Computed values

## V4Pd2C3 (P-3m1, No. 164)
DFT (r2SCAN) results
density: 7.69 g/cm³
energy above competing phases: 39 meV/atom
cohesive energy: 6.02 eV/atom
states at Fermi level: 0.62 per eV per atom

## CsAg2PaTe2S2 (C2/m)
r²SCANh results
energy of formation: -1.1 eV per atom

## hexagonal Y2O2S (P-3m1)
hybrid DFT (HSE06) results
theoretical band gap: 4.2 eV
experimental value: band gap 4.8 eV

## Tl3InZr2O10 (P21/m)
DFT (r2SCAN) results
net moment: 0.0 μB per atom

## Li6ZnO4 (Cmcm, No. 63)
DFT (r2SCAN) results
bulk modulus: 89 GPa

## Hf4Zr2Sn3N4 (Pmm2, No. 25), (010)-oriented surface, slab: large
RPBE results
adsorption energy of H by RPBE: 0.35 eV

## CuGeSbTe (P-421m, No. 113), (001)-oriented surface
r²SCAN+rVV10 results
ionization potential: 5.0 eV

## NaCuSe (Pnma, No. 62)
DFT (r2SCAN) results
energy of formation: -0.7 eV per atom

## ZnAl2P4H4 (I-4, No. 82)
HSEsol results
energy of formation: -0.3 eV per atom

## BeSc2Te4 (Pnma, No. 62)
HSE06 with spin-orbit coupling results
excess of the least direct gap over the band gap by HSE06 with spin-orbit coupling: 0.00 eV
narrowing of HSE06's band gap by spin-orbit coupling: 0.32 eV

## BeZn2 (P4/mmm, No. 123)
DFT (r2SCAN) results
density: 5.69 g/cm³
cohesive energy: 2.15 eV/atom
states at Fermi level: 0.186 per eV per atom

## Ti2BO (Cmcm, No. 63)
DFT (r2SCAN) results
mean surface energy of the equilibrium shape: 1.55 J/m²
share of the equilibrium shape on its main form of face: 51 %
flatness of the equilibrium shape: 1.93
elongation of the equilibrium shape: 1.03
formation energy of a 5 nm particle: -1.686 eV per atom

## Rh5Ge4 (R3, No. 146)
DFT-PBEsol results
net moment: 0.0 μB per atom

## Zr5Pt2In4 (Cmmm, No. 65), (101)-oriented surface
DFT (r2SCAN) results
surface energy: 1.4 J/m²

## Ni3Pt5 (P-3m1, No. 164)
DFT (r2SCAN) results
remark: the magnetic order is undecided
net moment: 0.5 μB per atom

## HfNi (Pnma)
DFT (r2SCAN) results
shear modulus: 41 GPa
Young's modulus: 112 GPa

## lithium pertechnetate (F-43m, No. 216)
DFT (r2SCAN) results
net moment: 0.0 μB per atom

## BIT (I-43d, No. 220)
r²SCANh results
net moment: 0.0 μB per atom

## RuOF2 (C2/c, No. 15)
hybrid DFT (HSE06) results
theoretical least direct gap: 2.27 eV

## MnFeSi (Pnma, No. 62), (210)-oriented surface
DFT (r2SCAN) results
surface energy: 1.9 J/m²

## tetraarsenic trisulfide (Pnma, No. 62), (101)-oriented surface
r²SCAN+rVV10 results
surface energy: 0.2 J/m²

## Fe5Co6Al (Immm, No. 71), dilute solid solution of copper
DFT (r2SCAN) results
heat of solution of Cu: 0.51 eV
heat of solution of Cu at saturation: 0.51 eV
change of volume by one atom of Cu: -2.8 Å³
excess of the heat at saturation over that from the element: 0.00 eV

## NaCo4Si2 (P4/nmm, No. 129)
DFT (r2SCAN) results
density: 5.51 g/cm³
energy above competing phases: 99 meV/atom
cohesive energy: 4.36 eV/atom
states at Fermi level: 0.50 per eV per atom

## carbon (Immm, No. 71)
r²SCAN+rVV10 results
theoretical band gap: 0.9 eV
experimental value: C (diamond, Fd-3m): band gap 5.33 eV (indirect)

## ScNi3 (Cmcm), (111) surface
DFT (r2SCAN) results
surface energy: 2.1 J/m²

## MgCd4O5 (R-3m, No. 166)
r²SCAN+rVV10 results
shear modulus: 61 GPa
Young's modulus: 162 GPa

## NiZn2 (C2/m, No. 12)
DFT (r2SCAN) results
volume: 12 Å³ per atom

## CaPtSiO5 (Pbam, No. 55)
DFT (r2SCAN) results
bulk modulus: 172 GPa

## HfH2TeO6 (P1, No. 1), (01-2)-oriented surface
r²SCAN+D4 results
surface energy: 0.9 J/m²

## PbV2O7 (Pa-3)
r²SCAN+U results
theoretical least direct gap: 2.34 eV

## CsSi27Sb3 (P-31m, No. 162)
r²SCAN, for its lowest face results
surface energy: 0.13 J/m²
work function: 2.01 eV

## rutile-type zirconium oxide
DFT (r2SCAN) results
density: 5.30 g/cm³
energy above competing phases: 62 meV/atom
cohesive energy: 7.45 eV/atom
experimental value: ZrO2 (baddeleyite, P21/c): density 5.89 g/cm³; ZrO2 (phase not stated): cohesive energy 7.573 eV per atom (heats of formation)